First-principles data

- LaPtAuAl2 in P4/nmm: r2SCAN density of states N(E) averaged over approximately E$_{F}$ ± 0.2 eV 0.568 states/eV per atom
- MgSiO$_{3}$ post-perovskite in Cmcm, P = 3 GPa: PBEsol V/N 8.1 Å³/atom [measured: MgSiO3 (Pbca) at ambient pressure: volume 10.43 Å³/atom (diffraction)]
- HfV2Te4 in C2/m: PET-OMat-S (machine-learned potential) (remark: not the ground state) softest optical mode frequency at q = 0 (negative if unstable) 61.46 1/cm
- rhombohedral Hf$_{4}$CrN$_{5}$ in R$\bar{3}$m: PET-OMat-S (machine-learned potential) single-crystal elastic constant C44 166.1 GPa, VRH Poisson's ratio 0.264, v$_{L}$ (polycrystal) 5.872 km/s, polycrystalline transverse sound velocity 3.328 km/s, Θ$_{D}$ (elastic) 494.9 K
- trigonal W$_{2}$TiMoS$_{8}$ in P3m1, (0001) biaxial strain, ε = -1.6%: r2SCAN calculated band gap 0.00 eV
- tetragonal KNbO$_{3}$ in P4mm, (110) biaxial strain, ε = -1%: GLLB-SC (remark: doubtful) reciprocal of the direction-averaged inverse hole effective mass 1.765 m_e
- monoclinic Zr$_{4}$PSe$_{5}$ in C2/m, (001) biaxial strain, ε = +1.6%: r2SCAN V/N 23.7 Å³/atom
- tetragonal CrCu$_{2}$ in I4/mmm, same cell size and shape as CrAu$_{2}$: WC density of states N(E) averaged over approximately E$_{F}$ ± 0.4 eV 0.586 states/eV per atom, largest on-site spin moment 3.432 μB
- α-Bi2SeO5 in Aem2: HSE06+D3(BJ) calculated smallest direct gap 4.104 eV, reciprocal of the direction-averaged inverse hole effective mass 1.845 m_e
- monoclinic TaIr$_{5}$ in C2/m: PBEsol Θ$_{D}$ (elastic) 419.8 K
- rhombohedral Al$_{4}$Te$_{2}$SeS in R3m: rVV10 single-crystal elastic constant C13 12.64 GPa, single-crystal elastic constant C33 35.24 GPa, single-crystal elastic constant C44 9.30 GPa, VRH Poisson's ratio 0.261
- monoclinic PdSi in C2/m: PBEsol calculated band gap 0.00 eV [measured: PdSi (B31, Pnma): band gap 0 eV (a metal, no gap)]
- orthorhombic Rh$_{2}$B in Pnnm, P = 4 GPa: PET-OMAD-S (machine-learned potential) V/N 11.5 Å³/atom
- tetragonal Mg$_{4}$FeSTe$_{4}$ in I$\bar{4}$: mBEEF density of states N(E) averaged over approximately E$_{F}$ ± 0.2 eV 0.528 states/eV per atom, spin polarisation near the Fermi level -100 %, largest on-site spin moment 3.427 μB
- RuSe4 in C2/m, +3% biaxial strain in the (001) plane: LDA density of states N(E) averaged over approximately E$_{F}$ ± 0.2 eV 0.309 states/eV per atom
- L10 FeNi in P4/mmm, uniaxial [001] strain of -1.2%: EAM (force field) V/N 10.3 Å³/atom [measured: unstrained FeNi (P4/mmm): volume 11.49 Å³/atom (diffraction)]
- FeCoPt in P63/mmc, at 6 GPa: mBEEF magnetic moment per atom 1.70 μB/atom
- hexagonal La$_{3}$Rh$_{2}$NiSn$_{3}$ in P$\bar{6}$2m: MACE-MPA-0 (machine-learned potential) (remark: without LO-TO splitting) maximum zone-center phonon frequency (no LO-TO splitting) 174 1/cm
- BaMgC2N4 in R-3m: GW (G0W0@r2SCAN) calculated smallest direct gap 4.300 eV
- Sr2LaFe3O9 in P-3m1: TM (remark: doubtful: it includes the strain energy of another functional's geometry) formation enthalpy -2.31 eV per atom
- cubic ScCu$_{5}$ in F$\bar{4}$3m: PET-MAD-S 1.6 (machine-learned potential) V/N 13.1 Å³/atom
- monoclinic La$_{8}$As$_{2}$Te$_{4}$SeS in C2/m: PBEsol Θ$_{D}$ (elastic) 246.8 K
- tetragonal CaIr$_{2}$Al$_{7}$ in I4/mmm: r2SCAN+rVV10+SOC V/N 17.7 Å³/atom
- orthorhombic C$_{2}$Cl$_{4}$N$_{3}$P in Cmcm, P = 4 GPa: PET-MAD-S 1.6+D3(BJ) (machine-learned potential) softest optical mode frequency at q = 0 (negative if unstable) 44.18 1/cm